Simulation summary

Q: What does revTPSS give for Sb substituting for Si (site 3 of 4) in GeSi2N4 in Pm (25% Sb)?
A: The calculated widest gap near the Fermi level is 0.680 eV and the calculated gap between filled and empty levels is 0.000 eV.

Q: What does PBE give for the L10 AuCu(110) surface in P4/mmm, no. 123 (thickness t = 12.0 Å) (remark: doubtful: it includes the strain energy of another functional's geometry)?
A: The surface energy is 1.31 J/m².

Task: estimate the LDA result for the point defect V<sub>Zn</sub>[0] (site 3 of 3) in Cd<sub>2</sub>Zn<sub>3</sub>S<sub>5</sub> in Cm, no. 8 (30 atoms per supercell) (remark: doubtful).
Answer: net spin moment of the cell 0.467 μB and largest spin moment on one atom 0.073 μB

Task: estimate the HSE06 result for the (11-20) surface of GaBP2 in P3m1 (3.5 Å film).
Answer: electron affinity 4.06 eV

Q: What does PBE0 give for the point defect V<sub>Cs</sub>[0] (site 2 of 2) in Cs<sub>2</sub>ZrBr<sub>3</sub>I<sub>3</sub> in R3m, no. 160 (36 atoms per supercell)?
A: The largest spin moment on one atom is 0.061 μB.

Task: estimate the MACE-MPA-0 (machine-learned potential) result for C in Fd-3m.
Answer: bulk modulus 359 GPa
Experimentally, C (Fd-3m) has a bulk modulus of 442 GPa (diamond, ultrasonic measurement).

Q: What does PBEsol give for the SrPdCdGa<sub>2</sub>(100) surface in P4/nmm, no. 129 (thickness t = 6.6 Å) (remark: doubtful)?
A: The density of states within about 0.2 eV of the Fermi level is 0.557 states/eV per atom.

Task: estimate the HSEsol result for Ba2F2ClI in P4mm.
Answer: calculated band gap 5.42 eV

Q: What does r2SCAN give for the point defect Cu<sub>Zn</sub> in sodium zinc antimonide in P4/nmm, no. 129 (site fraction 1/8)?
A: The density of states within about 0.4 eV of the Fermi level is 0.157 states/eV per atom.

Task: estimate the r2SCAN result for the GeSnSSe(11-20) surface in R3m, no. 160 (thickness t = 8.0 Å).
Answer: electron affinity 3.83 eV

Q: What does r2SCAN+rVV10 give for Zn substituting for Ga (site 2 of 2) in In2Ga2SSe3 in P3m1 (1 in 8) (remark: doubtful: the moment doesn't fit the electron count, so bands are partly filled on this k-mesh)?
A: The net spin moment of the cell is 0.556 μB and the largest spin moment on one atom is 0.033 μB.

Q: What does WC give for the (111) surface of Au3Cd in Pm-3m (9.7 Å film) (remark: doubtful)?
A: The density of states within about 0.2 eV of the Fermi level is 0.293 states/eV per atom.

Q: What does PBEsol give for the Ga<sub>5</sub>NP<sub>3</sub>As(100) surface in Imm2, no. 44 (thickness t = 3.8 Å)?
A: The surface energy is 0.63 J/m².

Task: estimate the LDA (VWN) result for SrLi in Pm-3m, no. 221.
Answer: density of states within about 0.4 eV of the Fermi level 0.969 states/eV per atom

Q: What does r2SCAN+D3(BJ) give for BST50 in Cm, no. 8?
A: The volume is 12.3 Å³ per atom.

Task: estimate the PBEsol result for ZrTiS<sub>4</sub> in P2<sub>1</sub>/m, no. 11.
Answer: shortest distance between two atoms 2.394 Å